DFT results

| compound | symmetry | case | theory | remark | result | expt. |
|---|---|---|---|---|---|---|
| TiAl | R-3m | - | AM05 | - | E_form -0.19 eV atom⁻¹ | TiAl (P4/mmm): formation enthalpy = -72.8 kJ/mol (298 K) |
| rock-salt LaTe | Fm-3m | -0.75% biaxial strain in the (110) plane | PBE | - | density of states within about 0.2 eV of the Fermi energy 0.725 states/eV per atom; Fermi-surface average of vF 6.130 10⁵ m/s | - |
| ordered Ta0.5Nb0.5P | P-6m2 | - | vdW-DF-C09 | doubtful: it includes the strain energy of another functional's geometry | E_form -1.02 eV atom⁻¹ | - |
| Ge2Si2Ti3W | Pm | - | PBEsol | - | a-axis length 4.904 angstrom; lattice parameter b 2.996 angstrom; cell length c 8.188 angstrom; D_calc 7.301 g/cc; mean distance to the closest neighbouring atom 2.618 angstrom; lattice angle β of the conventional cell 90.00 ° | - |
| Sr2ZrRuO6 | I4/m | -4.5% biaxial strain in the (001) plane, other dimensions held | PBEsol | - | net magnetization 0.20 μB per atom | - |
| rock-salt NaCl | Fm-3m | +3% uniaxial strain along [111] | PBE+D3 | - | lowest zone-centre optic mode frequency (negative when imaginary) 142.8 cm⁻¹; relative permittivity εr (electronic contribution, averaged over directions) 2.491; static refractive index n(0) averaged over directions 1.578; refractive index difference ne − no 0.003 | unstrained NaCl (Fm-3m): electronic permittivity = 2.33, refractive index = 1.49 (infrared) |
| ordered Hf0.5Ti0.5N | P4/mmm | - | PBEsol | - | E_form -1.93 eV atom⁻¹ | - |
| HfO2S3SeZr | - | two-dimensional structure | PBE | - | hole effective mass (harmonic mean over directions) 0.385 m_e | - |
| Ge5Pb3 | C222 | - | LDA | doubtful: it includes the strain energy of another functional's geometry | E_form 0.21 eV atom⁻¹ | - |
| Br2Sc | Fm-3m | - | PET-OMat-S (machine-learned potential) | - | volume 26.8 Å³/atom | - |
| Ta2CSi | R-3m | - | PET-MAD-S 1.6 (machine-learned potential) | - | E_form -0.51 eV atom⁻¹ | - |
| ordered Sc0.625Al0.375N | Pm | - | LDA (VWN) | doubtful | conduction-band effective mass 0.30 m_e | - |